Calculated properties

Compound, Space group, Case, Method, Remark, Result, observed
AgTi2B2, Cmmm, -, r2SCAN+SOC, -, ΔEf -0.6 eV/atom, -
HfPt2Cu, I4/mmm, -, hybrid DFT (HSE06), without LO-TO splitting, highest Γ-point phonon frequency 177 cm-1, -
PbMgSr2S4, P2/m, -, PET-OMAD-S (machine-learned potential), without LO-TO splitting, highest Γ-point phonon frequency 272 cm-1, -
SrCdS2O8, P-3m1, -, r2SCAN+rVV10, -, ΔEf -2.0 eV/atom, -
titanite-type CaGe2O5, C2/c, -1% uniaxial deformation along [010], DFT (r2SCAN), -, cell volume per atom 11 Å^3/atom, unstrained CaGe2O5 (P1): volume 11.28 Å³/atom (diffraction)
ZrHf2S6, P-31m, -, rev-vdW-DF2, -, cell volume per atom 22 Å^3/atom, -
Zn4Pt4AgCuLa2, P2/m, -, DFT (PBEsol), -, cell volume per atom 18 Å^3/atom, -
SnSe2, Fdd2, -, DFT (r2SCAN), -, static dielectric constant ε0 10, "SnSe2 (P-3m1): static permittivity 23.2 (in the basal plane, infrared reflectivity)"
Cr3Si-type RhNb3, -, -, DFT (PBEsol), -, N(E) within ~0.4 eV of EF 0.908 states/eV per atom; isotropic shear modulus μ (Hill approximation) 92.39 GPa; Young's modulus (Voigt–Reuss–Hill average) 243.2 GPa; single-crystal elastic constant C11 407.9 GPa; single-crystal elastic constant C12 126.4 GPa; single-crystal elastic constant C44 69.26 GPa, -
alpha-TeO2, P41212, "+2.4% uniaxial strain along [100], other dimensions held", hybrid DFT (HSE06), -, calculated VBM–CBM gap 4.1 eV, "unstrained TeO2 (α, P41212): optical gap 3.75 eV"
LiO, P42/mmc, constrained to the AgO lattice, DFT (PBEsol), -, mean distance to the closest neighbouring atom 2.117 angstrom; mean bond length between the Li site and its 4 nearest neighbours 2.117 angstrom, -
Ba4Zn2BiAsSb2, Pm, -, hybrid DFT (HSE06), -, calculated minimum direct energy gap 0.806 eV, -